First-principles data

Compound, Space group, Case, observed, Method, Atomic volume [Å³ per atom]
AlGa₅N₆, R3, uniaxial strain ε = -1.6% along [0001], -, GFN1-xTB (tight binding), 12.7
ordered Mg₀.₅Hg₀.₅S, R3m, uniaxial strain ε = -1.6% along [112̄0], -, PBE+D3, 24.3
ordered GaP₀.₄As₀.₆, R3m, -, -, GFN1-xTB (tight binding), 23.3
RuMnGa2, P4/mmm, at 6 GPa, -, PBE, 13.3
ferroelectric LiNbO₃, R3c, "biaxial ε∥ = -1%, (101̄0) plane", unstrained LiNbO3 (R3c): volume 10.62 Å³/atom (diffraction), PET-OMat-S (machine-learned potential), 10.9
NbO₄Y, Pmn2₁, -, NbO4Y (C2/c): volume 12.22 Å³/atom (diffraction), PBEsol, 12.5
As₄FeMn₃, Pm, -, -, PBE, 14.1
bcc Ag, -, -, Ag (Fm-3m): volume 17.06 Å³/atom (diffraction), RPBE, 19.0
ordered Mg₀.₅Zn₀.₅O, Pmn2₁, -, -, SevenNet-0 (machine-learned potential), 12.3
karrooite (MgO₅Ti₂), Cmcm, pressure: 5 GPa, MgO5Ti2 (Cmcm) at ambient pressure: volume 11.37 Å³/atom (diffraction), PBEsol, 11.0
HfGeSi2O8, I-4m2, -, -, PBE, 10.4
6H-CSi, -, initialized in form 2 of P63mc, "volume 10.36 Å³/atom (6-layer polytype, diffraction)", rSCAN, 10.3
rock-salt GeSe, Fm-3m, -, GeSe (Pnma): volume 22.91 Å³/atom (diffraction), PBEsol, 22.2
Ge3Si2C3, P3m1, -, -, PBE, 13.9
B₆Y, Pm3̄m, -, -, r2SCAN, 9.8
Cu₂MnSn, Cmcm, "biaxial ε∥ = -0.75%, (100) plane", unstrained Cu2MnSn (Fm-3m): volume 14.72 Å³/atom (diffraction), PET-OMat-S (machine-learned potential), 14.9
Bi₅Ga₆Sb, Cm, uniaxial strain ε = -4.5% along [010], -, PBEsol, 30.5
C₃Ge₁₃, Cm, -, -, PBEsol, 18.3
AlMgO₄Sc, R3m, "biaxial ε∥ = +1.5%, (0001) plane", -, PBE, 11.2
B₂La, P6/mmm, "biaxial ε∥ = -1.5%, (112̄0) plane", -, PBE, 13.7
Al₂AsInSr, P3m1, -, -, AM05, 25.3
Li8TiO6, P63cm, -, -, PET-MAD-S 1.6 (machine-learned potential), 9.4
PtS₄Ta, P2/m, -, -, rev-vdW-DF2, 19.6
As₂CaGaLi, P3m1, -, -, PBEsol, 20.8